First-principles data

compound	symmetry	system	functional	remark	computed band gap [eV]	expt.
Al2 As5 Ga2 In1	Cm	biaxial ε∥ = -2.4%, (010) plane	DD-PBE0	-	1.3	-
S3 Se3 Sn2 Zr1	P3m1	under uniaxial strain of +1.5% in the [11-20] direction, other dimensions fixed	HSE06+D3(BJ)	-	1.3	-
Al5 C3 N1	P6_3mc	biaxial ε∥ = -3%, (10-10) plane	DFT (PBEsol)	-	0.3	unstrained Al5 C3 N1 (alloy, P63/mmc): band gap = 2.2 eV
In2Te	C2/m	-	hybrid DFT (HSE06)	-	0.0	-
Ag2 Au1 Co1 O4	Pm	-	hybrid DFT (HSE06)	-	1.9	-
CaI2	R-3m	-	r²SCAN+rVV10	-	3.9	CaI2 (P-3m1): band gap = 6.0 eV
As2 Mg1 Si1	Cm	-	optB88-vdW	doubtful: the gap is so narrow that the bands may be crossed or inverted	0.1	As2 Mg1 Si1 (I-42d): band gap = 1.83 eV
Ag1 Ca1 Cu1 La1	F-43m	-	r²SCAN-L	-	0.0	-
Hf1 O4 Ti1	I4_1md	-	PBEsol+SOC	-	2.3	Hf1 O4 Ti1 (orthorhombic, Pbcn): optical gap = 3.42 eV (film, as deposited, indirect allowed transition, XPS Hf:Ti 0.48:0.52, optical absorption)
cubic CeO2	-	-	r²SCAN0+SOC	-	4.5	band gap = 3.2 eV (bulk)
AlN	Fm-3m	-0.8% uniaxial strain along [111]	hybrid DFT (HSE06)	-	6.1	unstrained AlN (phase not stated): band gap = 6.2 eV (298 K, second group's measurement, ±0.1 eV, optical absorption)
CuZn2Al	Pmm2	-	hybrid DFT (HSE06)	-	0.0	-
L12 NbRu3	-	-	r²SCAN+SOC	-	0.0	NbRu3 (phase not stated): band gap = 0 eV (a metal, no gap)
ZnCu2Cl4	I-42m	at 16 GPa	HSE12s	-	3.8	-
TiTa2Mo3	P4/mmm	-	hybrid DFT (HSE06)	-	0.0	-
CV2	P-3m1	-	hybrid DFT (HSE06)	-	0.0	VC0.5 (alloy, orthorhombic, Pbcn): band gap = 0 eV (a metal, no gap)